Task: estimate the GGA-PBE result for Pd.
Answer: direction-averaged ω$_{p}$ 7.031 eV and direction-averaged resistivity scaling figure of merit (ρ$_{0λ}$) 4.332 10⁻¹⁶ Ω m²
When it is measured, the plasma energy is 5.67 eV (from infrared Drude fit, optical).

Q: What does GGA-PBEsol give for PtPd [P4/mmm, no. 123] (periodic 3/3 multilayer)?
A: The direction-averaged ω$_{p}$ is 6.918 eV, the Drude plasma frequency for light polarized in the basal plane is 7.222 eV, the intraband plasma frequency ω$_{p}$ (E ∥ c) is 6.266 eV, the direction-averaged resistivity scaling figure of merit (ρ$_{0λ}$) is 4.575 10⁻¹⁶ Ω m², the in-plane ρλ product is 4.102 10⁻¹⁶ Ω m² and the ρ$_{0λ}$ along c is 5.945 10⁻¹⁶ Ω m².

Task: estimate the GGA-PBEsol result for AgPt [Pmmn] (2 + 2 superlattice).
Answer: direction-averaged ω$_{p}$ 5.738 eV and direction-averaged resistivity scaling figure of merit (ρ$_{0λ}$) 9.116 10⁻¹⁶ Ω m²

Task: estimate the TPSS result for Pt.
Answer: direction-averaged ω$_{p}$ 8.661 eV and direction-averaged resistivity scaling figure of merit (ρ$_{0λ}$) 3.583 10⁻¹⁶ Ω m²
Experimentally, it has a plasma energy of 5.15 eV (Drude fit by eye to infrared optical constants).

Q: What does LDA give for Ag?
A: The direction-averaged ω$_{p}$ is 9.477 eV and the direction-averaged resistivity scaling figure of merit (ρ$_{0λ}$) is 8.146 10⁻¹⁶ Ω m².
In the lab, it shows a plasma energy of 8.81 eV.

Q: What does GGA-PBEsol give for fcc Pb?
A: The direction-averaged ω$_{p}$ is 9.376 eV and the direction-averaged resistivity scaling figure of merit (ρ$_{0λ}$) is 8.206 10⁻¹⁶ Ω m².
In experiments on Pb (Fm-3m), the plasma energy is 7.36 eV (Drude fit by eye to infrared optical constants).